Simulation summary

formula & space group & case & theory & average volume per atom [A^3/atom] & experimental value \\
\hline
hexagonal-diamond Ge & P63/mmc & - & rVV10 & 24.9 & Ge (Fd-3m): volume 22.63 Å³/atom (diffraction) \\
PbHCl & P6$_3$/mmc & - & RPBE & 21.5 & - \\
NiFe & Pm$\bar{3}$m & - & r²SCAN & 11.6 & NiFe (P4/mmm): volume 11.49 Å³/atom (diffraction) \\
HfCrN2 & P4/mmm & - & PET-OMat-S (machine-learned potential) & 10.6 & - \\
Ba$_2$BeO$_3$ & Cmce & - & GGA-PBEsol & 15.2 & - \\
WTi$_2$SnS$_8$ & C2/m & - & PET-MAD-S 1.6 (machine-learned potential) & 20.5 & - \\
wurtzite MgTe & P63mc & -4.5% biaxial strain in the (0001) plane & DFT-LDA & 31.3 & unstrained MgTe (P63mc): volume 33.00 Å³/atom (diffraction) \\
rock-salt SrO & Fm$\bar{3}$m & - & rev-vdW-DF2 & 17.2 & volume 17.18 Å³/atom (diffraction) \\
Cu3In2AlO6 & C2/m & +2% uniaxial strain along [100] & GGA-PBEsol & 12.5 & - \\
monoclinic HfO2 & P21/c & +2% uniaxial strain along [010] & GGA-PBEsol & 11.3 & unstrained HfO2 (P21/c): volume 11.53 Å³/atom (diffraction) \\
Cd$_5$ZnSe$_6$ & R3 & - & TPSS & 28.5 & - \\
HfZr$_2$TiO$_8$ & P$\bar{4}$2m & P = 7.5 GPa & GGA-PBEsol & 10.4 & - \\
NiCu$_2$Zn & P4/mmm & uniaxially strained by +3% along [001] & GGA-PBE & 12.1 & unstrained NiCu2Zn (P4/mmm): volume 12.01 Å³/atom (diffraction) \\
GeBiSbTe4 & I-4m2 & - & GGA-PBEsol & 31.5 & - \\
Cu$_2$NI & I$\bar{4}$m2 & - & DFT-LDA & 18.8 & - \\
rock-salt LaSb & Fm-3m & - & PET-OMat-S (machine-learned potential) & 35.1 & volume 34.17 Å³/atom (diffraction) \\
SnHf2SiO8 & Pmmn & - & SevenNet-l3i5 (machine-learned potential) & 11.4 & - \\
Li$_2$RhIn & F$\bar{4}$3m & - & r²SCAN & 15.4 & - \\
CuPt-ordered Ga$_2$PAs & - & ε$_{biax}$ = -0.75% in the (11$\bar{2}$0) plane & PET-OMat-S (machine-learned potential) & 22.1 & - \\
GaAlSb$_2$ & F$\bar{4}$3m & - & MACE-MPA-0 (machine-learned potential) & 29.9 & - \\
ZnO & P4$_2$/mnm & - & PBE+D4 & 12.7 & ZnO (P63mc): volume 11.90 Å³/atom (293 K, diffraction) \\
CdSnGe$_2$O$_7$ & C2 & - & GGA-PBEsol & 13.0 & - \\
CaMnSO2 & P4/mmm & at 4 GPa & DFT-LDA & 12.4 & - \\
TiGe & F-43m & - & LAK & 26.3 & - \\